First-principles data

Task: estimate the CHGNet 0.3.0 (machine-learned potential) result for tetragonal Al4Ni3Ag [P-4m2, tetragonal] (-0.8% uniaxial strain along [001]).
Answer: atomic volume 13.4 A^3/atom

Task: estimate the DFT-LDA result for Hf2TaWS8 [P3m1].
Answer: atomic volume 18.8 A^3/atom

Q: What does GGA-PBEsol give for tetragonal TiNiCo2 [P4/mmm, tetragonal] (at 5 GPa)?
A: The atomic volume is 10.9 A^3/atom.

Q: What does vdW-DF2 give for hexagonal WNb3Se8 [P-6m2, hexagonal]?
A: The atomic volume is 24.8 A^3/atom.

Task: estimate the r²SCAN result for orthorhombic Ta3Nb2Fe [Cmmm, orthorhombic] (spins alternating (001) planes).
Answer: atomic volume 16.9 A^3/atom

Q: What does PET-MAD-S 1.6 (machine-learned potential) give for tetragonal ordered Ga0.6Al0.4As [I-4m2, tetragonal]?
A: The atomic volume is 22.9 A^3/atom.

Q: What does r²SCAN give for triclinic CuAgCdSiSe2Te2 [P1, triclinic]?
A: The atomic volume is 26.7 A^3/atom.

Q: What does rigid-ion Morse (force field) give for tetragonal BaSrTi2O6 [P4mm, tetragonal] (remark: doubtful)?
A: The atomic volume is 12.4 A^3/atom.

Task: estimate the PET-OMat-S (machine-learned potential) result for rhombohedral GaAl4P2As3 [R3m, rhombohedral].
Answer: atomic volume 22.5 A^3/atom

Task: estimate the r²SCAN result for rhombohedral In2Ga2PSb3 [R3m, rhombohedral].
Answer: atomic volume 29.7 A^3/atom

Q: What does GGA-PBEsol give for cubic ZrMn4In [F-43m, cubic] (spins up-up-down-down)?
A: The atomic volume is 13.7 A^3/atom.

Q: What does DFT-LDA give for stannite Cu2CdSiTe4 [I-42m] (-1.5% biaxial strain in the (100) plane)?
A: The atomic volume is 26.8 A^3/atom.

Task: estimate the HISS result for orthorhombic CoSn4 [Ccce, orthorhombic].
Answer: atomic volume 21.4 A^3/atom

As measured, Ti (P63/mmc) has a volume of 17.66 Å³/atom (diffraction).
Q: What does r²SCAN give for Ti [Fd-3m]?
A: The atomic volume is 18.2 A^3/atom.

Q: What does rev-vdW-DF2 give for CaMgPF [P4/nmm]?
A: The atomic volume is 17.8 A^3/atom.

Q: What does r²SCAN give for trigonal CsMoSO6 [P312, trigonal]?
A: The atomic volume is 15.8 A^3/atom.

Task: estimate the r²SCAN result for orthorhombic Au2Cu2SnBi [Cmcm, orthorhombic].
Answer: atomic volume 19.2 A^3/atom

Task: estimate the DFT-LDA result for tetragonal Nb2Pb [I4/mmm, tetragonal].
Answer: atomic volume 18.9 A^3/atom

Task: estimate the r²SCAN result for InB3NP3 [Pm].
Answer: atomic volume 13.4 A^3/atom

Task: estimate the GAM result for hexagonal Sr2CuZn2Sb3 [P63/mmc, hexagonal] (at 1 GPa).
Answer: atomic volume 28.1 A^3/atom

Task: estimate the GGA-PBEsol result for MnNi5Al4 [P4/mmm].
Answer: atomic volume 11.8 A^3/atom

In the lab, unstrained Ag2Mo2O7 (P-1) shows a volume of 13.37 Å³/atom (diffraction).
Q: What does r2SCAN+rVV10 give for triclinic Ag2Mo2O7 (+2% biaxial strain in the (100) plane)?
A: The atomic volume is 13.4 A^3/atom.

Task: estimate the GAM result for trigonal Hf2CoCu3Al2 [P3m1, trigonal] (-1.6% uniaxial strain along [11-20]).
Answer: atomic volume 15.0 A^3/atom

Task: estimate the r²SCAN result for monoclinic Sr4PbSnS6 [C2/m, monoclinic].
Answer: atomic volume 27.1 A^3/atom